Simulation summary

compound & symmetry & case & functional & remark & net moment [μB per atom] & experiment \\
\hline
thortveitite-type Mn2P2O7 & C2/m & - & PBEsol+U & not the ground state & 0.91 & - \\
nickel & - & (001) thin film, ca. 9 Å thick, outermost nickel exchanged for iron & GGA-PBE & - & 1.50 & - \\
NiFe & R-3m & (10-10) surface, 5.8 Å film & GGA-PBE & - & 1.78 & - \\
HfVO4 & - & (010) film, about 13 Å thick ({110} on the underlying tetragonal axes) & DFT-LDA & - & 0.17 & - \\
Ba2NbRuO6 & Fm-3m, no. 225 & - & GGA-PBE & - & 0.10 & - \\
D019 Fe3Ga & - & - & GGA-PBE & - & 1.58 & - \\
(001) beta-iron monoboride surface & Pnma, no. 62 & 6.0 Å thick film & GGA-PBE & - & 0.91 & - \\
Mn4CoNiCu2Sb4 & I-42m, no. 121 & - & GGA-PBEsol & - & 1.40 & - \\
(0001) A-type europia surface & P-3m1, no. 164 & 6.0 Å thick film & GGA-PBE & - & 2.40 & - \\
CoNi & P-6m2 & - & r²SCAN & - & 1.28 & CoNi (alloy, Fm-3m): saturation moment per atom 1.235 μB (magnetic induction) \\
C38-type manganese aluminum germanide & - & - & GGA-PBEsol & - & 0.59 & saturation moment per atom 0.567 μB (Cu2Sb type, spontaneous moment) \\
(111) cobalt surface & Fm-3m, no. 225 & 12.0 Å thick film & GGA-PBE & - & 1.65 & - \\
Ni2Au & C2/m, no. 12 & - & DFT-LDA & - & 0.35 & - \\
BaCd2Sb2 & - & (10-11) film, about 7 Å thick (on the ordered crystal's own axes), with Eu for the outermost Ba & GGA-PBEsol & - & 1.40 & - \\
VF4 & P21/c & sheet, 2 layers & PBE+D3(BJ) & - & 0.20 & - \\
Co3Cu & I4/mmm & (100) surface, 5.2 Å film & GGA-PBEsol & - & 1.29 & - \\